1. Li4NiFe3O8 (Cm): r²SCAN volume 11 Å³ per atom
2. WOCl₃ (#12): GGA-PBE volume 28 Å³ per atom
3. NaSbO₂ (#15): GGA-PBE volume 16 Å³ per atom
4. Re₇B₃ (#186): GGA-PBE volume 12 Å³ per atom
5. Li₂TiSe₂ (#164): r²SCAN volume 18 Å³ per atom
6. Ba2AcTaO6 (I4/m): r²SCAN volume 17 Å³ per atom
7. Hf₅Ga₃ (#193): r²SCAN volume 19 Å³ per atom; vs experiment: volume 19.48 Å³/atom (diffraction)
8. CsPbAlO₄ (#82): GGA-PBE volume 22 Å³ per atom